First-principles data

Formula & Symmetry & Case & Method & Average volume per atom [Å3/atom] & expt. \\
\hline
Cu3Co & Pmmm & - & SevenNet-0 (machine-learned potential) & 11.7 & - \\
PbCaO2 & Pnma, No. 62 & under 8 GPa & vdW-DF & 16.3 & - \\
Rb2Sb2STe2Se & P1, No. 1 & - & r2SCAN+SOC & 39.7 & - \\
ZrV3In2C2 & P3m1, No. 156 & - & r2SCAN meta-GGA & 14.5 & - \\
HfZr2Al & I4/mmm, No. 139 & - & TM & 20.6 & - \\
magnesium monoxide & - & uniaxial [111] strain of +0.5% & DFT-LDA & 9.2 & unstrained MgO (Fm-3m): volume 9.35 Å³/atom (300 K, diffraction) \\
Mg3ZrSc2Pd6 & Immm, No. 71 & - & r2SCAN meta-GGA & 17.0 & - \\
SnSi3 & P-3m1, No. 164 & under 3 GPa & r2SCAN meta-GGA & 22.6 & - \\
Ta2CrIr & P4/mmm, No. 123 & - & DFT-LDA & 14.8 & - \\
W2Ge3 & I4/mmm, No. 139 & - & PET-OMat-S (machine-learned potential) & 15.5 & - \\
Ni7Ge & Fm-3m, No. 225 & (001) biaxial strain, ε = +2.4% & PET-OMat-S (machine-learned potential) & 11.2 & - \\
Sc5GaN6 & Pmmm, No. 47 & - & r2SCAN meta-GGA & 11.1 & - \\
Ga2AlN3 & Cmc21, No. 36 & - & BEEF-vdW & 11.5 & - \\
vanadium diboride & R-3m, No. 166 & - & r2SCAN meta-GGA & 8.3 & VB2 (P6/mmm): volume 7.82 Å³/atom (diffraction) \\
Hf2MnNi & Immm, No. 71 & - & MACE-MPA-0 (machine-learned potential) & 15.9 & - \\
Zr4ZnSiC2 & P-6m2 & - & DFT (PBEsol) & 16.2 & - \\
NbTe4 & P4/mcc & - & r2SCAN meta-GGA & 30.3 & volume 28.88 Å³/atom (diffraction) \\
Ti6PdIn & Pm-3 & - & DFT (PBEsol) & 16.4 & - \\
La2ZnNiSb2 & P-6m2, No. 187 & - & r2SCAN meta-GGA & 25.0 & - \\
MgHgZn2Te4 & P3m1 & - & MACE-MPA-0+D3(BJ) (machine-learned potential) & 31.4 & - \\
Zr2NbAu & P4/mmm, No. 123 & - & r2SCAN meta-GGA & 20.0 & - \\
LaFeSi2 & C2/m, No. 12 & - & r2SCAN meta-GGA & 18.1 & - \\
Zr3Sc3Ru2Pt4 & I4/mmm & - & MACE-MPA-0 (machine-learned potential) & 18.1 & - \\
LaYBiSe & Cm, No. 8 & - & HSE06 hybrid DFT & 29.7 & - \\